compound, symmetry, system, theory, remark, result, measured
C1 Cs2 Ge1 S1, P6̄m2, "(112̄0)-oriented surface, 5.3 Å film", PBEsol, doubtful, mean density of states in a window of roughly ±0.2 eV centred on E_F 1.044 states/eV per atom, -
GaAl3As4, R3m, -, MACE-MPA-0 (machine-learned potential), -, formation energy from the elements -0.45 eV per atom, -
cubic ReO3, Pm-3m, -, MS2, doubtful, mean density of states in a window of roughly ±0.4 eV centred on E_F 0.279 states/eV per atom, -
titanium dioxide, -, "slab cut parallel to the (100) plane, about 9 Å thick", PBE, -, electron affinity (EA) 5.28 eV, -
germanium selenide, -, "substitutional Al impurity at the Ge site in a sheet, 25% Al", PBE, doubtful, total magnetic moment per cell 0.250 μB; maximum spin magnetic moment on a single atom 0.055 μB, -
ordered Hf₀.₅Ti₀.₅Si₂, P2/c, -, PET-OMAD-S (machine-learned potential), -, V/N 14.8 Å^3/atom, -
tantalum diselenide, P6₃/mmc, -, r2SCAN+rVV10, -, mean density of states in a window of roughly ±0.2 eV centred on E_F 0.772 states/eV per atom, -
Bi2 Pb3 Sb4 Te12, -, 2D sheet, PBEsol, -, ionisation energy 5.18 eV, -
Bi3 Sb1 Te6, Pm, "2D sheet, 2 layers", rev-vdW-DF2, -, cleavage energy 0.35 J m⁻², -
ordered AlP₀.₅As₀.₅, R3m, -, PBEsol, -, lattice parameter along the a axis 3.940 angstrom; unit cell dimension c 38.61 angstrom; mass density 3.068 g/cc; mean NN distance 2.396 angstrom; shortest interatomic contact 2.369 angstrom, -
WMoN2, Pmm2, "C substituting for N (next to 2 Mo and 4 W), 1 in 16", PBEsol, -, lattice parameter along the a axis 2.850 angstrom; b-axis lattice constant 2.844 angstrom; unit cell dimension c 4.949 angstrom; mean dopant–neighbour distance over the 6 closest atoms 2.177 angstrom; change in average atomic volume 0.081 %, -
diamond-cubic Ge, Fd-3m, "(001) surface, 17.3 Å film, hydrogen-capped", RPBE, -, electron affinity (EA) 3.98 eV, -
α-germanium telluride, -, "(112̄0)-oriented surface, 10.6 Å film", LDA, -, ionisation energy 4.98 eV, -
Ag1 In1, P4/mmm, -, PBE, -, V/N 21.3 Å^3/atom, -
ordered Si₂.₂₅Ge₀.₇₅N₄, P1, "neutral vacant Si site (site 7 of 9), 28-atom cell, from the pure elements", revPBE+D3(BJ), doubtful: it includes the strain energy of another functional's geometry, E_f 11.74 eV, -
stannite copper zinc germanium selenide, I4̄2m, "substitutional Pb impurity at the Cu site, 12.5% Pb", LDA, -, calculated energy gap between occupied and unoccupied states 0.000 eV, -
As3 Ga2 In2 Sb1, R3m, "substitutional Si impurity at the Ga site (site 2 of 2), 1 in 8", PBE, doubtful: it includes the strain energy of another functional's geometry, energy of substitution 1.21 eV, -
S1 Se2 Sn1 Te1 Ti1, -, 2D sheet, HSE06, "doubtful: the step to a band edge, which was taken from another method's bands, may not hold here", electron affinity (EA) 5.64 eV, -
Al4SbPAs2, Pm, -, LDA, -, V/N 23.1 Å^3/atom, -
ordered Ta₀.₂₅Nb₀.₇₅P, C2, "neutral P-on-Ta antisite defect, 32-atom cell", r2SCAN, -, "avg. 1NN radial relaxation around the defect (+ outward, − inward) 0.016 angstrom; largest atomic shift in the host crystal 0.049 angstrom", -
LaPd2Ga3, P6/mmm, "neutral Pd-on-Ga antisite, 36-atom cell", PBEsol, -, mean density of states in a window of roughly ±0.4 eV centred on E_F 0.468 states/eV per atom, -
Ga1 O3 Sc1, Cm, "neutral Cu interstitial, 30-atom cell", PBE, -, largest atomic shift in the host crystal 0.649 angstrom, -
monoclinic germanium phosphide, -, "2D sheet, 1 layer", LDA, -, calculated band gap 1.62 eV, bulk GeP (C2/m): band gap = 0.9 eV
Ca2 Ge1 Sn1 Sr2, Pmn2₁, -, PBEsol, -, average distance between Ge and its 9 nearest neighbours 3.321 angstrom, -